{"formula": "α-germanium selenide", "case": "ultrathin sheet, N = 4 layers", "lab value": "GeSe (Pnma): smallest direct gap = 1.52 eV (nanostructure, 4 layers, diffuse reflectance)", "xc": "HSE06@PBE", "calculated minimum direct energy gap [eV]": 1.403}
{"formula": "germanium antimonide", "sg": "Fm3̄m", "xc": "LDA", "near-Fermi-level density of states (DOS, window half-width ≈ 0.2 eV) [states/eV per atom]": 0.478, "mean magnitude of the group velocity on the Fermi surface [10⁵ m/s]": 14.65}
{"formula": "Mg3Cd2ZnO6", "sg": "C2/m", "xc": "PBE", "volumetric mass density [g/cm³]": 5.746, "mean nearest-neighbour distance [Å]": 2.140, "a-axis length [Å]": 13.69, "b-axis length [Å]": 3.143, "unit-cell parameter c [Å]": 6.357, "conventional unit cell angle β [degrees]": 104.0}
{"formula": "B20 NiSi", "sg": "P213", "case": "(001) surface, 9.0 Å film", "xc": "r2SCAN", "remark": "doubtful: it includes the strain energy of another functional's geometry", "surface energy γ [J/m^2]": 1.00}
{"formula": "GaB3As4", "sg": "P-43m", "xc": "PBEsol", "hole effective mass (harmonic mean over directions) [mₑ]": 0.202}
{"formula": "monoclinic lithium zirconate (010)", "sg": "C2/c", "case": "film 9.1 angstroms in thickness", "xc": "PBE", "EA [eV]": 2.40}
{"formula": "Hf₄Al₂CN", "sg": "P3̄m1", "xc": "PBEsol", "near-Fermi-level density of states (DOS, window half-width ≈ 0.4 eV) [states/eV per atom]": 0.343}
{"formula": "Pb2Si3Ge5", "sg": "Cm", "xc": "PET-OMat-S (machine-learned potential)", "G_VRH [GPa]": 30.06, "Young's modulus E in the Hill approximation [GPa]": 75.69, "highest phonon frequency at q = 0 for the cell used in the calculation [1/cm]": 364.7, "Poisson's ratio (Hill)": 0.259, "polycrystalline P-wave velocity [km s⁻¹]": 4.092, "speed of sound (shear waves, polycrystal) [km s⁻¹]": 2.334}